DFT results

AcBaO2I in I4mm, No. 107 was studied in hybrid DFT (HSE06), where its calculated bandgap equals 4.41 eV. The (11-20) facet of AlSrSiH in P3m1, trigonal (4.2 Å film) was studied in HSEsol, where its calculated bandgap equals 0.99 eV. In experiments on bulk AlSrSiH (P3m1), the band gap is 0.63 eV (powder, optical absorption). Within HSE12s, Ni<sub>3</sub>Rh<sub>2</sub> in Immm, orthorhombic is found to have a calculated bandgap of 0.00 eV. The (11-20) facet of Al<sub>2</sub>Ag<sub>2</sub>Co in R3m, rhombohedral (5.6 Å film) was studied in PBEsol+DMFT, where its calculated bandgap equals 0.00 eV. GaCu<sub>3</sub> in Pm-3m, cubic was studied in HISS, where its calculated bandgap equals 0.00 eV. YCaAsS in R3m, rhombohedral was studied in hybrid DFT (HSE06), where its calculated bandgap equals 0.98 eV. Within hybrid DFT (HSE06), Co3Ni2Al5 in P4/mmm is found to have a calculated bandgap of 0.00 eV. Within r2SCAN+SOC, alpha-OsP4 in P21/c is found to have a calculated bandgap of 0.86 eV. In experiments on it, the band gap is 0.4 eV (r, CdP4 type, powder, 300 to 500 K, thermal gap, twice the resistivity activation energy, resistivity vs temperature). The (110) surface of Rh2NiAl3 in P4/mmm (4.2 Å film) was studied in hybrid DFT (HSE06), where its calculated bandgap equals 0.00 eV. Cu<sub>4</sub>AgPt<sub>3</sub> in Pmm2, orthorhombic was studied in hybrid DFT (HSE06), where its calculated bandgap equals 0.00 eV. A (100) film of SrAuBi2 (about 7 Å thick (on the ordered crystal's own axes)) was studied in BEEF-vdW, where its calculated bandgap equals 0.00 eV. chalcopyrite cadmium silicon arsenide was studied in evGW@r2SCAN, where its calculated bandgap equals 1.52 eV. In the lab, CdSiAs2 (I-42d) shows a band gap of 1.6 eV (chalcopyrite, 298 K). Within HISS+SOC, the (001) surface of BaScCuTe3 in P21/m (9.2 Å film) is found to have a calculated bandgap of 1.77 eV. SnTaZrTe<sub>6</sub> in P1, triclinic was studied in rev-vdW-DF2, where its calculated bandgap equals 0.00 eV. The (10-10) facet of CuLaMg in P-62m, hexagonal (6.6 Å film) was studied in DFT-PBEsol, where its calculated bandgap equals 0.00 eV. Within HISS, a (0001) film of Ni<sub>6</sub>Sc<sub>2</sub>Si (about 11 Å thick (on the ordered crystal's own axes), with Pt for the outermost Ni) is found to have a calculated bandgap of 0.00 eV. Within vdW-DF-cx, Al<sub>6</sub>Ti<sub>12</sub>C<sub>5</sub>N in P-31m, trigonal is found to have a calculated bandgap of 0.00 eV. The (100) facet of Fe<sub>13</sub>Si<sub>2</sub> in C2/m, monoclinic (11.3 Å film) was studied in DFT-PBEsol, where its calculated bandgap equals 0.00 eV. The (100) surface of PbSe2 in I4/mcm (12.8 Å film) was studied in HISS+SOC, where its calculated bandgap equals 0.44 eV. Al<sub>3</sub>Pd<sub>4</sub>La in C2/m, monoclinic was studied in DFT (r2SCAN), where its calculated bandgap equals 0.00 eV. A (010) film of Sc2NiAs (about 9 Å thick (on the ordered crystal's own axes), with Pd for the outermost Ni) was studied in DFT (r2SCAN), where its calculated bandgap equals 0.00 eV. Within r2SCAN+rVV10, TaSi<sub>2</sub>C<sub>3</sub> in Cmc2<sub>1</sub>, orthorhombic is found to have a calculated bandgap of 0.00 eV. Within HSEsol, the (10-11) facet of TaTi<sub>2</sub> in P6/mmm, hexagonal (9.1 Å film) is found to have a calculated bandgap of 0.00 eV. Within HSE03, the (10-10) surface of Sc8Te in P-62m (21.7 Å film) is found to have a calculated bandgap of 0.00 eV.